- YAg2Zn2GaTe2O12 [I41/acd]: DFT (r2SCAN) cell volume per atom 12.5 A^3/atom
- WSb6O12 [R-3]: hybrid DFT (HSE06) theoretical bandgap energy 3.61 eV
- PaInO3 [Pm-3m]: hybrid DFT (HSE06) ΔH_f -2.74 eV per atom
- ScWO4 [C2/m], temperature: 300, mass of: Sc, mass: 27.0: Boltzmann equation in r2SCAN, with Sc's mass set to 27 r2SCAN Boltzmann-transport lattice thermal conductivity κ_lat at room temperature, averaged over x, y and z, with the mass of one element artificially changed 15.28 W/(m·K), largest principal value of the r2SCAN BTE lattice thermal conductivity tensor at room temperature with the mass of one element artificially altered 23.37 W/(m·K), κ_lat along the lowest-conductivity axis (T = 300 K, BTE, r²SCAN, mass of one atomic species changed) 8.79 W/(m·K), ratio of maximum to minimum directional lattice thermal conductivity at room temperature from the Boltzmann transport equation with r2SCAN and an altered atomic mass for one element 2.66, isotopically pure average lattice thermal conductivity at room temperature (r2SCAN, BTE, one element's mass changed) 15.34 W/(m·K), average phonon linewidth-to-frequency ratio at room temperature from the r2SCAN Boltzmann transport equation with the mass of one element modified 1.64 %
- Rh2Si3Te3 [R-3]: HSEsol high-frequency dielectric constant ε_∞ 15.40, frequency of the lowest-lying optic mode at the zone centre 76 cm-1, maximum zone-center phonon frequency with LO-TO splitting 445 cm-1
- Ca5Rb22O16 [Pm]: DFT (r2SCAN) magnetic moment per atom 0.00 μ_B/atom
- CdAs [Pbca]: r2SCAN+rVV10 bulk elastic modulus 62 GPa
- Tm2TeS2 [Immm]: r2SCAN+rVV10 (remark: 4f moments left out) magnetic moment per atom 0.00 μ_B/atom
- ordered Sn0.5Ge0.5Te0.5S0.5 [R3m]: HSE06+D3 theoretical bandgap energy 0.63 eV
- Co2AlGe2 [P4/nmm]: r2SCAN+rVV10 rigidity modulus 64 GPa, Young's modulus E 168 GPa
- HgSrK2SbAs [Pmc21]: DFT (r2SCAN) D_calc 4.81 g/cc, formation energy ΔE_cp relative to the most competing phases 34 meV/atom, E_coh 2.31 eV per atom
- HgIn2Te2 [P21/m]: the Boltzmann equation for a metal (r2SCAN, scaled by Ziman's formula, with PBEsol's spin-orbit correction) electrical resistivity due to phonon scattering at 77 K in the Ziman approximation, using r2SCAN with any correction for spin-orbit interaction 16.91 uOhm cm
- Co3Ge4Si3 [Im-3m], start: r²SCAN: G0W0's levels and their symmetry (from r2SCAN, with HSE06's spin-orbit coupling) energy margin of the class assignment at the G0W0 level 0.45 eV, E_inv (G0W0, negative for inverted bands) 0.45 eV
- WTaNaKO6 [P4bm]: DFT (r2SCAN) ħω_p (r²SCAN) 3.86 eV, 300 K resistivity of 8-nm-wide square nanowires calculated with the r²SCAN functional 37.0 uOhm cm, phonon-limited resistivity at 77 K from the Ziman formula (r2SCAN) 1.52 uOhm cm, electron transport lifetime τ_tr at room temperature (Drude model, r2SCAN) 16.9 fs, phonon-limited (1/ρ)(dρ/dT) at room temperature from r2SCAN 0.475 % per K, ratio of the largest to the smallest principal resistivity calculated with r2SCAN 1.19
- CaMg(O2)2 [R-3]: hybrid DFT (HSE06) theoretical bandgap energy 5.50 eV
- Bi2Mg2Ba (101) surface [Pnma]: DFT (r2SCAN) surface formation energy 0.53 J m-2
- ordered HgGe0.5Si0.5P2 [I-4]: hybrid DFT (HSE06) lattice thermal conductivity along the most conductive direction at room temperature from the Boltzmann transport equation with HSE06 3.89 W/(m·K)
- Li4MoO5 [C2/c]: r2SCAN+U magnetic moment per atom 0.00 μ_B/atom
- BeSi2S [R3m], (10-14) surface: DFT (r2SCAN) surface formation energy 1.08 J m-2
- TaLi3Sb8O16 [C222]: r2SCAN+rVV10 with the gap of HSE06, with independent particles film extinction coefficient at 193 nm 1.30, film n at 193 nm 2.16
- ordered InGaGe0.5Si0.5As1.5P0.5 [Cm]: r2SCAN+rVV10 D_calc 5.08 g/cc, formation energy ΔE_cp relative to the most competing phases 61 meV/atom, E_coh 3.57 eV per atom
- Zn3Cu3Nd2Ge3 [P-62m]: a learned potential, on a structure that the potential relaxed and DFT didn't volume after relaxation with a machine-learning interatomic potential instead of DFT 17.63 A^3/atom, MLIP formation energy (MLIP-relaxed structure, no DFT relaxation) -0.428 eV per atom, ΔE_MLIP vs. competing phases (MLIP-relaxed, not DFT-relaxed) 76 meV/atom
- NbTi3B3O13 (10-10) surface [R3]: DFT (r2SCAN) surface formation energy 0.92 J m-2
- Hg2GeTe4 [I-4]: r2SCAN+rVV10 theoretical bandgap energy 0.43 eV; vs measured: band gap = 0.4 eV (polycrystal, Goldsmid-Sharp estimate from the measured Seebeck maximum)